First-principles data

| Compound | Symmetry | Case | Functional | Remark | Result | expt. |
|---|---|---|---|---|---|---|
| initially clean Cu(110) after adsorption of 16.7 Br atoms per nm² | - | removal of one surface atom as CuBr(g), 0.72 nm² cell | rev-vdW-DF2//r2SCAN+rVV10 | not checked against measurements; a rebuilt layer, which a real surface needn't reach; an upper bound | removal energy (at the easiest site found, with any ligands taken from the surface) 2.60 eV | - |
| gas-phase TS for Al(CH3)3 + Si(OH)(NH2)3 → Al(OSi(NH2)3)(CH3)2 + CH4 | - | singlet path; second reactant: a molecular model of a silanol on nitride; surface modeled: silicon nitride | ωB97X-D3(BJ) | - | magnitude of the imaginary frequency 1220 cm-1; Al-H distance (additional bond between the two reactants) 1.81 Å; Al-H Mayer bond order (additional bond between the two reactants) 0.15; total Hirshfeld charge on the first reactant's atoms -0.05 e | - |
| diffusion of the interstitial O along the coincidence interface of Al3Sc(111) with Ti-terminated TiN(111) | - | matched at 1:4 surface cells, rotated by 0°, TiN strained by -3.4% and -3.4% | RPBE | the same calculation in r2SCAN missed its lab check; an idealized interface | segregation energy from the same defect in bulk Al3Sc (negative if bound) -0.38 eV | - |
| polar o-phase Hf0.5Zr0.5O2 (Pca2_1) doped with Y on 6.25% of cation sites, with 1.56% of the O sites vacant for charge compensation and a further 1.56% vacant uncompensated | - | stress-free, one quasi-random Hf15Zr15Y2O62 cell, uniform polarization reversal with oxygen crossing the cation planes, through Pbcm | HSE06 on r2SCAN+rVV10 geometries | - | calculated band gap (at the transition state) 1.6 eV | - |
| 3C polytype of SiC (F-43m) with antimony substituting for 6.25% of the carbon at a dopant density of 3.0×10²¹ cm⁻³ | - | periodic array of neutral dopants, at the undoped r2SCAN lattice, no spin-orbit coupling | TASK on r2SCAN geometries | not checked against measurements | shift of the valence band edge on doping (aligned at the host's cores) 0.685 eV; spectral weight kept by the valence band edge 54 %; share of the valence band edge on Sb 30 %; shift of the conduction band edge on doping (aligned at the host's cores) -0.297 eV; spectral weight kept by the conduction band edge 96 %; share of the conduction band edge on Sb 8.1 % | - |
| (2×1) phase of H-covered Si(001) | - | band of the Si-H stretch of SiH2 bonded to two Si (the lower in wavenumber of 2 such; one mode per cell) at the reacting site before the step H* + H* → H2(g) (with both atoms from the first of two neighbouring top atoms that aren't dimerised (SiH-H and GeH-H); each site atom also has an outer H), 2.4 nm² cell | rev-vdW-DF2 | not checked against measurements | infrared intensity (per cell, field normal to the surface) 4.5 km/mol | - |
| aqueous-phase Si–C bond cleavage by H2O in Si(CH2SiH3)2F-CH2SiH3 (SiC or SiCO cluster model) | - | 3 further explicit waters, in pure water, associative path | r2SCAN-D4/SMD//B3LYP-D4 | this method missed its lab check | Gibbs energy barrier at 25 °C (largest rise from the reactants or any minimum reached first) 169.5 kJ/mol; log10 of the Eyring rate per bond in s⁻¹ (25 °C, in pure water) -16.9 | - |
| ruthenium aluminide | Pm-3m, cubic | randomly placed interstitial C atoms, 11.8 per 100 lattice sites | PBEsol | - | root-mean-square displacement of the atoms from their lattice sites 0.23 Å; largest principal strain against the perfect crystal at equal volume (in any cell, uncertain by up to 2 points) 0.9 %; mean number of Al neighbors of an interstitial 2; mean number of Ru neighbors of an interstitial 4 | - |
| Cu segregated to the coincidence interface between Ru(0001) and Si-terminated 3C-SiC(111) | - | one solute atom per 0.76 nm², matched at 4:3 surface cells, rotated by 30°, SiC strained by 1.4% and 1.4% | RPBE | not checked against measurements; an idealized interface, with no sites tried inside the SiC | segregation energy from a substitutional site in bulk Ru (negative if bound) (most stable site) -0.68 eV | - |
| B at the coincidence interface of Rh(111) with bcc Ta(110) | - | one solute atom per 0.75 nm², matched at 6:5 surface cells, rotated by 19.5°, Ta strained by -0.4% and -2.4% | r2SCAN | not checked against measurements; an idealized interface, with no sites tried inside the Ta; the host has moments that may be an artifact; the conductor would break within itself first | free-surface segregation energy from an interstitial site in bulk Rh (negative if bound) (solute on the Ta fracture surface) 0.12 eV | - |
| reaction CoCl* → Co* + Cl* on Si-terminated CoSi2(111) precovered with 2.7 Co per nm² | - | 1.12 nm² cell | harmonic transition-state theory on RPBE//rev-vdW-DF2 | the program warned about an electronic state | log10 of the forward rate constant in s⁻¹ (200 °C) 12.3; log10 of the forward rate constant in s⁻¹ (300 °C) 12.3; log10 of the forward rate constant in s⁻¹ (400 °C) 12.4; log10 of the backward rate constant in s⁻¹ (300 °C, per site at unit coverages) 12.6 | - |
| In-Ga-Zn oxide (amorphous, 2:1:1 metal atomic ratio) | - | O atom (bonded to 1 Ga and 2 Zn; 3.38 Å from the defect) at an O vacancy holding two H (charge 0; as two H on metals; the missing O was bonded to 2 Ga and 1 Zn; nearest metals Ga at 1.9 Å, Zn at 1.9 Å, Ga at 2.2 Å, Ga at 2.8 Å and In at 3.6 Å) | r2SCAN | such values missed their lab check; a learned potential made the glass; includes a lasting rearrangement of the glass | quadrupole coupling C_Q of ¹⁷O 4.84 MHz; field-gradient asymmetry η 0.17 | - |
| polar orthorhombic (Pca21) HfO2 with 25% Zr on the cation sites, the dopants filling adjacent cation planes in turn, normal to the a axis | - | stress-free, Hf24Zr8O64 cell, uniform polarization reversal through the tetragonal structure | HSE06 on r2SCAN+rVV10 geometries | not checked against measurements | switching barrier 69.2 meV per formula unit | - |
| Mo(110) (clean surface) | - | reaction MoCp2H2 → MoH(C5H5)2* + H* (MoCp2H2 = bis(cyclopentadienyl)dihydridomolybdenum), 1.12 nm² cell, gas at 10 Pa | transition-state theory on optB88-vdW//r2SCAN+rVV10 | r2SCAN+rVV10 missed its lab check on sticking probabilities; a lower path may exist; the product isn't quite the equation's; the saddle may be that of another motion | log10 of the reverse rate constant in s⁻¹ (250 °C) 3.3 | - |
| gaseous LaI2⁻ | - | singlet, anion of: lanthanum diiodide | ωB97X-D3(BJ) | - | harmonic wavenumber (mode 1 of 3 in ascending order) 16 cm-1; harmonic wavenumber (mode 2 of 3 in ascending order) 136 cm-1; harmonic wavenumber (mode 3 of 3 in ascending order) 200 cm-1 | - |
| WO2Cl adsorbed on the W(110) surface | - | - | detailed balance with unit sticking on optB88-vdW//rev-vdW-DF2 | the same calculation in rev-vdW-DF2 missed its lab check on binding energies | log10 of the desorption rate constant in s⁻¹ (200 °C) -36.8; log10 of the desorption rate constant in s⁻¹ (300 °C) -27.2; log10 of the desorption rate constant in s⁻¹ (400 °C) -20.4 | - |
| Y3Ir | Pnma | r2SCAN structure, axes c < a < b | PBEsol + Boltzmann transport with a constant mean free path | the same calculation in r2SCAN missed its lab check; a component's sign depends on the scattering that is assumed | ordinary weak-field Hall coefficient at 295 K (negative if electron-like) (field along a) 5.99 ×10⁻¹⁰ m³/C; ordinary weak-field Hall coefficient at 295 K (negative if electron-like) (field along b) 0.792 ×10⁻¹⁰ m³/C; ordinary weak-field Hall coefficient at 295 K (negative if electron-like) (field along c) -3.80 ×10⁻¹⁰ m³/C; ordinary weak-field Hall coefficient at 295 K (negative if electron-like) (averaged over directions) 0.994 ×10⁻¹⁰ m³/C | - |
| Zr5CuBi3 | P63/mcm | - | r2SCAN | - | lattice constant a 8.780 Å; lattice constant c 5.905 Å | a = 8.871, c = 6.025 Å (293 K, diffraction) |
| gas-phase dissociation SbH2(vinyl)⁺ (rearranged) → SbH(vinyl)⁺ + H | - | - | ωB97M-V//ωB97X-D3(BJ) | not checked against measurements | dissociation energy at 0 K 3.02 eV | - |
| aqueous conversion of [HfF(OH)4(H2O)]⁻ (octahedral, singlet) to [HfF(OH)4(H2O)2]⁻ (pentagonal bipyramidal, singlet) | - | balanced by liquid water | r2SCAN-D4/SMD//B3LYP-D4 with no outer waters | not checked against measurements | standard Gibbs energy change at 25 °C 29.2 kJ/mol | - |
| In-Ga-Zn oxide (amorphous, 3:1:2 metal atomic ratio) | - | In atom (bonded to 5 O; 2.54 Å from the defect) at an O vacancy (charge 0; the missing O was bonded to 3 In and 1 Zn; nearest metals Zn at 1.6 Å, In at 1.9 Å, In at 2.5 Å, In at 2.9 Å and In at 3.1 Å) | r2SCAN | not checked against measurements; a learned potential made the glass; it may ionize in a larger cell; with the core hole its sign may differ | initial-state In 1s binding-energy shift (relative to its element's mean in the defect-free film) 0.07 eV; initial-state In 1s binding-energy shift (relative to the same atom without the defect) -0.17 eV | - |
| bare Ir(111) | - | surface Ir atom (bonded to H and 9 Ir; level with the adsorbate-free surface's top heavy atom; one of 4 alike) beside reacted SiH3(NiPr2) (split into C6H14NSi (on Ir) and 3 × H (on Ir)), coverage 0.98 per nm² | r2SCAN on r2SCAN+rVV10 geometries | other products may be lower | Bader charge of Ir (ground state) -0.04 e; Bader charge of Ir (with the core hole, counting its charge) -0.19 e | - |
| amorphous In-Ga-O with In:Ga = 1:2 | - | In atom (bonded to 5 O at 2.05 to 2.20 Å), defect-free, quenched sample 2 | r2SCAN | such values missed their lab check, which had only other elements; a learned potential made the glass | quadrupole coupling C_Q of ¹¹⁵In -250 MHz; field-gradient asymmetry η 0.56 | - |
| low-density a-InGaZnO4 model with ρ = 4.75 g·cm⁻³ | - | In atom (bonded to 5 O; 3.94 Å from the defect) at interstitial H (charge -1; as H on metal; nearest metals Ga at 1.6 Å, Zn at 2.1 Å, Ga at 3.2 Å, Zn at 3.4 Å and In at 3.7 Å) | LAK on r2SCAN geometries | such values missed their lab check, which had only other elements; a learned potential made the glass; usually not the lowest form at this charge | quadrupole coupling C_Q of ¹¹⁵In 182 MHz | - |